Computed values

Formula & Space group & Functional & Result & experiment \\
\hline
trigonal YGaI & P3̄m1 & PBEsol + SOC & Eliashberg coupling constant λ 0.18; proportion of the total e-ph coupling strength λ carried by the three lowest-lying branches 10 %; Tc 0.00 K; Tc (anisotropic) 0.00 K; Sommerfeld constant γ including the electron-phonon factor (1 + λ) 2.5 mJ/(K² mol of formula units); density of states at the Fermi level for both spins 0.29 per eV per atom & - \\
orthorhombic Ti₂GeSi₃ & Pmmn & DFT-r2SCAN & Eliashberg coupling constant λ 0.17; proportion of the total e-ph coupling strength λ carried by the three lowest-lying branches 11 %; Tc 0.00 K; Tc (anisotropic) 0.00 K; Sommerfeld constant γ including the electron-phonon factor (1 + λ) 3.7 mJ/(K² mol of formula units); density of states at the Fermi level for both spins 0.22 per eV per atom & - \\
orthorhombic LuAlSi & Cmcm & DFT-r2SCAN & Eliashberg coupling constant λ 0.27; proportion of the total e-ph coupling strength λ carried by the three lowest-lying branches 24 %; Tc 0.00 K; Tc (anisotropic) 0.00 K; Sommerfeld constant γ including the electron-phonon factor (1 + λ) 2.3 mJ/(K² mol of formula units); density of states at the Fermi level for both spins 0.26 per eV per atom & - \\
tetragonal Y₅MgAg₄ & P4/mmm & DFT-r2SCAN & Eliashberg coupling constant λ 0.39; proportion of the total e-ph coupling strength λ carried by the three lowest-lying branches 23 %; Tc 0.14 K; Tc (anisotropic) 0.16 K; Tc^McMillan 0.17 K; Allen-Dynes superconducting critical temperature 0.17 K & - \\
cubic SrBi₃ & Pm3̄m & PBEsol + SOC & Eliashberg coupling constant λ 1.02; proportion of the total e-ph coupling strength λ carried by the three lowest-lying branches 44 %; Tc 3.9 K; Tc (anisotropic) 4.0 K; Tc^McMillan 3.9 K; Allen-Dynes superconducting critical temperature 4.1 K & superconducting temperature = 5.62 K (L1_2) \\
tetragonal Hf₂Au & I4/mmm & PBEsol + SOC & Eliashberg coupling constant λ 0.38; proportion of the total e-ph coupling strength λ carried by the three lowest-lying branches 77 %; Tc 0.00 K; Tc (anisotropic) 0.15 K; Sommerfeld constant γ including the electron-phonon factor (1 + λ) 4.0 mJ/(K² mol of formula units); density of states at the Fermi level for both spins 0.41 per eV per atom & - \\
LaNi4Si & Cmmm & DFT-r2SCAN & Eliashberg coupling constant λ 0.35; proportion of the total e-ph coupling strength λ carried by the three lowest-lying branches 24 %; Tc 0.11 K; Tc (anisotropic) 0.15 K; Tc^McMillan 0.13 K; Allen-Dynes superconducting critical temperature 0.13 K & - \\
L12 ScIn₃ & - & DFT-r2SCAN & Eliashberg coupling constant λ 0.56; proportion of the total e-ph coupling strength λ carried by the three lowest-lying branches 28 %; Tc 1.5 K; Tc (anisotropic) 1.7 K; Tc^McMillan 1.7 K; Allen-Dynes superconducting critical temperature 1.8 K & - \\
η-Ti₃NiAl₂O & - & DFT-r2SCAN & Eliashberg coupling constant λ 0.40; proportion of the total e-ph coupling strength λ carried by the three lowest-lying branches 3 %; Tc 0.52 K; Tc (anisotropic) 0.53 K; Tc^McMillan 0.58 K; Allen-Dynes superconducting critical temperature 0.59 K & - \\
hexagonal Y₃Mg₃RhCuZn & P6̄ & DFT-r2SCAN & Eliashberg coupling constant λ 0.45; proportion of the total e-ph coupling strength λ carried by the three lowest-lying branches 26 %; Tc 0.51 K; Tc (anisotropic) 0.51 K; Tc^McMillan 0.59 K; Allen-Dynes superconducting critical temperature 0.60 K & - \\
Ho5S7 & C2/m & DFT-r2SCAN & Eliashberg coupling constant λ 0.26; proportion of the total e-ph coupling strength λ carried by the three lowest-lying branches 8 %; Tc (superconducting, no 4f moments) 0.00 K; anisotropic superconducting Tc neglecting 4f magnetic moments 0.00 K; Sommerfeld constant γ including the electron-phonon factor (1 + λ) 3.9 mJ/(K² mol of formula units); density of states at the Fermi level for both spins 0.11 per eV per atom & - \\
hexagonal SnTa₃S₆ & P6₃/mcm & PBEsol + SOC & Eliashberg coupling constant λ 0.27; proportion of the total e-ph coupling strength λ carried by the three lowest-lying branches 2 %; Tc 0.00 K; Tc (anisotropic) 0.00 K; Sommerfeld constant γ including the electron-phonon factor (1 + λ) 7.8 mJ/(K² mol of formula units); density of states at the Fermi level for both spins 0.26 per eV per atom & - \\
Zr6Pd7Al16 & Fm-3m & DFT-r2SCAN & Eliashberg coupling constant λ 0.33; proportion of the total e-ph coupling strength λ carried by the three lowest-lying branches 37 %; Tc 0.00 K; Tc (anisotropic) 0.00 K; Sommerfeld constant γ including the electron-phonon factor (1 + λ) 21 mJ/(K² mol of formula units); density of states at the Fermi level for both spins 0.23 per eV per atom & - \\
hexagonal Hf₅Ge₃ & P6₃/mcm & DFT-r2SCAN & Eliashberg coupling constant λ 0.28; proportion of the total e-ph coupling strength λ carried by the three lowest-lying branches 8 %; Tc 0.00 K; Tc (anisotropic) 0.00 K; Sommerfeld constant γ including the electron-phonon factor (1 + λ) 8.4 mJ/(K² mol of formula units); density of states at the Fermi level for both spins 0.35 per eV per atom & - \\
Hf2S & P-3m1 & DFT-r2SCAN & Eliashberg coupling constant λ 0.21; proportion of the total e-ph coupling strength λ carried by the three lowest-lying branches 42 %; Tc 0.00 K; Tc (anisotropic) 0.00 K; Sommerfeld constant γ including the electron-phonon factor (1 + λ) 2.0 mJ/(K² mol of formula units); density of states at the Fermi level for both spins 0.23 per eV per atom & - \\
Sc2MgIr4In & P4/mmm & DFT-r2SCAN & Eliashberg coupling constant λ 0.14; proportion of the total e-ph coupling strength λ carried by the three lowest-lying branches 25 %; Tc 0.00 K; Tc (anisotropic) 0.00 K; Sommerfeld constant γ including the electron-phonon factor (1 + λ) 6.8 mJ/(K² mol of formula units); density of states at the Fermi level for both spins 0.32 per eV per atom & - \\
cubic Sc₄Ir₇Si₆ & Im3̄m & DFT-r2SCAN & Eliashberg coupling constant λ 0.28; proportion of the total e-ph coupling strength λ carried by the three lowest-lying branches 8 %; Tc 0.00 K; Tc (anisotropic) 0.00 K; Sommerfeld constant γ including the electron-phonon factor (1 + λ) 18 mJ/(K² mol of formula units); density of states at the Fermi level for both spins 0.36 per eV per atom & - \\
tetragonal Nb₄Co₄Si₇ & I4/mmm & DFT-r2SCAN & Eliashberg coupling constant λ 0.35; proportion of the total e-ph coupling strength λ carried by the three lowest-lying branches 4 %; Tc 0.15 K; Tc (anisotropic) 0.22 K; Tc^McMillan 0.17 K; Allen-Dynes superconducting critical temperature 0.17 K & - \\
tetragonal Tm₂Cu₂In & P4/mbm & DFT-r2SCAN & Eliashberg coupling constant λ 0.56; proportion of the total e-ph coupling strength λ carried by the three lowest-lying branches 23 %; Tc (superconducting, no 4f moments) 1.3 K; anisotropic superconducting Tc neglecting 4f magnetic moments 1.5 K; superconducting transition temperature from the McMillan equation without 4f moments 1.5 K; superconducting transition temperature from the Allen–Dynes equation without 4f moments 1.5 K & - \\
cubic La₄As₃ & I4̄3d & DFT-r2SCAN & Eliashberg coupling constant λ 0.89; proportion of the total e-ph coupling strength λ carried by the three lowest-lying branches 12 %; Tc 5.5 K; Tc (anisotropic) 5.8 K; Tc^McMillan 5.7 K; Allen-Dynes superconducting critical temperature 5.9 K & superconducting temperature = 0.65 K (anti-Th3P4 type) \\
cubic DyMg & Pm3̄m & DFT-r2SCAN & Eliashberg coupling constant λ 0.52; proportion of the total e-ph coupling strength λ carried by the three lowest-lying branches 68 %; Tc (superconducting, no 4f moments) 0.86 K; anisotropic superconducting Tc neglecting 4f magnetic moments 0.99 K; superconducting transition temperature from the McMillan equation without 4f moments 1.1 K; superconducting transition temperature from the Allen–Dynes equation without 4f moments 1.1 K & - \\
alpha-Ta₅Si₃ & - & DFT-r2SCAN & Eliashberg coupling constant λ 0.44; proportion of the total e-ph coupling strength λ carried by the three lowest-lying branches 16 %; Tc 0.57 K; Tc (anisotropic) 0.62 K; Tc^McMillan 0.65 K; Allen-Dynes superconducting critical temperature 0.66 K & - \\
orthorhombic IrGe & Pnma & PBEsol + SOC & Eliashberg coupling constant λ 0.80; proportion of the total e-ph coupling strength λ carried by the three lowest-lying branches 48 %; Tc 3.5 K; Tc (anisotropic) 3.9 K; Tc^McMillan 3.9 K; Allen-Dynes superconducting critical temperature 4.1 K & electron–phonon coupling constant = 0.78 (polycrystal, by McMillan's formula, McMillan formula from measured Tc and calorimetric Debye temperature), superconducting temperature = 4.7 K \\
orthorhombic YNi₄Si & Cmmm & DFT-r2SCAN & Eliashberg coupling constant λ 0.27; proportion of the total e-ph coupling strength λ carried by the three lowest-lying branches 21 %; Tc 0.00 K; Tc (anisotropic) 0.00 K; Sommerfeld constant γ including the electron-phonon factor (1 + λ) 10 mJ/(K² mol of formula units); density of states at the Fermi level for both spins 0.58 per eV per atom & - \\
AlB2-type NbB₂ & P6/mmm & DFT-r2SCAN & Eliashberg coupling constant λ 0.81; proportion of the total e-ph coupling strength λ carried by the three lowest-lying branches 72 %; Tc 12 K; Tc (anisotropic) 13 K; Tc^McMillan 14 K; Allen-Dynes superconducting critical temperature 14 K & electron–phonon coupling constant = 0.36 (polycrystal, by McMillan's formula, McMillan formula from calorimetric Tc and Debye temperature), superconducting temperature = 5.2 K (AlB2 type) \\
orthorhombic TiNiAs & Pnma & DFT-r2SCAN & Eliashberg coupling constant λ 0.41; proportion of the total e-ph coupling strength λ carried by the three lowest-lying branches 20 %; Tc 0.41 K; Tc (anisotropic) 0.48 K; Tc^McMillan 0.47 K; Allen-Dynes superconducting critical temperature 0.47 K & - \\
Heusler ScCu₂In & - & DFT-r2SCAN & Eliashberg coupling constant λ 0.29; proportion of the total e-ph coupling strength λ carried by the three lowest-lying branches 43 %; Tc 0.00 K; Tc (anisotropic) 0.00 K; Sommerfeld constant γ including the electron-phonon factor (1 + λ) 4.7 mJ/(K² mol of formula units); density of states at the Fermi level for both spins 0.39 per eV per atom & - \\
tetragonal Pd₄Au₃In & I4/mmm & PBEsol + SOC & Eliashberg coupling constant λ 0.08; proportion of the total e-ph coupling strength λ carried by the three lowest-lying branches 25 %; Tc 0.00 K; Tc (anisotropic) 0.00 K; Sommerfeld constant γ including the electron-phonon factor (1 + λ) 3.7 mJ/(K² mol of formula units); density of states at the Fermi level for both spins 0.18 per eV per atom & - \\
tetragonal Tm₂Pd₂Pb & P4/mbm & DFT-r2SCAN & Eliashberg coupling constant λ 0.40; proportion of the total e-ph coupling strength λ carried by the three lowest-lying branches 22 %; Tc (superconducting, no 4f moments) 0.16 K; anisotropic superconducting Tc neglecting 4f magnetic moments 0.23 K; superconducting transition temperature from the McMillan equation without 4f moments 0.19 K; superconducting transition temperature from the Allen–Dynes equation without 4f moments 0.19 K & - \\
tetragonal ScAu₂ & I4/mmm & DFT-r2SCAN & Eliashberg coupling constant λ 0.18; proportion of the total e-ph coupling strength λ carried by the three lowest-lying branches 44 %; Tc 0.00 K; Tc (anisotropic) 0.00 K; Sommerfeld constant γ including the electron-phonon factor (1 + λ) 2.8 mJ/(K² mol of formula units); density of states at the Fermi level for both spins 0.33 per eV per atom & - \\
La3MgO & Pm-3m & DFT-r2SCAN & Eliashberg coupling constant λ 0.44; proportion of the total e-ph coupling strength λ carried by the three lowest-lying branches 27 %; Tc 0.43 K; Tc (anisotropic) 0.48 K; Tc^McMillan 0.49 K; Allen-Dynes superconducting critical temperature 0.50 K & - \\
orthorhombic Rh₇Zn₅B₃ & Pmma & DFT-PBEsol & Eliashberg coupling constant λ 0.21; proportion of the total e-ph coupling strength λ carried by the three lowest-lying branches 10 %; Tc 0.00 K; Tc (anisotropic) 0.00 K; Sommerfeld constant γ including the electron-phonon factor (1 + λ) 13 mJ/(K² mol of formula units); density of states at the Fermi level for both spins 0.30 per eV per atom & - \\